First-principles data

V$_{2}$BaOF$_{6}$ (space group Cc, #9)
functional: DFT (r2SCAN)
volume: 13.2 Å³ per atom

Sn$_{2}$TlCsTe$_{6}$ (space group P1, #1)
functional: r2SCAN+rVV10
volume: 39.5 Å³ per atom

Be$_{2}$Pd$_{2}$Ru (space group I4/mmm, #139)
functional: DFT (r2SCAN)
volume: 11.7 Å³ per atom

arsenic (As) (space group P6/mmm, #191)
functional: DFT-PBE
volume: 20.1 Å³ per atom
experimental value: As (R-3m): volume 21.53 Å³/atom (diffraction)

Sn$_{2}$CaSe$_{3}$ (space group P$\bar{3}$m1, #164)
functional: r2SCAN+rVV10
volume: 26.9 Å³ per atom

Co$_{2}$FeB (space group Pnma, #62)
functional: DFT-PBE
volume: 9.6 Å³ per atom

MnFe2P6 (space group Pnnm)
functional: DFT-PBE
volume: 12.9 Å³ per atom

TaRhHg$_{2}$O$_{6}$ (space group R$\bar{3}$, #148)
functional: DFT (r2SCAN)
volume: 11.9 Å³ per atom

Mo$_{2}$Rb$_{3}$Br$_{9}$ (space group R3m, #160)
functional: DFT (r2SCAN)
volume: 32.5 Å³ per atom
experimental value: Mo2Rb3Br9 (P63/mmc): volume 31.38 Å³/atom (diffraction)

MnScSi (space group Pnma, #62)
functional: DFT (r2SCAN)
volume: 16.5 Å³ per atom

NaLiMnO3 (space group C2/m)
functional: r2SCAN+U
volume: 9.3 Å³ per atom

La$_{2}$GeP$_{2}$O$_{2}$ (space group P$\bar{4}$m2, #115)
functional: DFT-PBE
volume: 20.1 Å³ per atom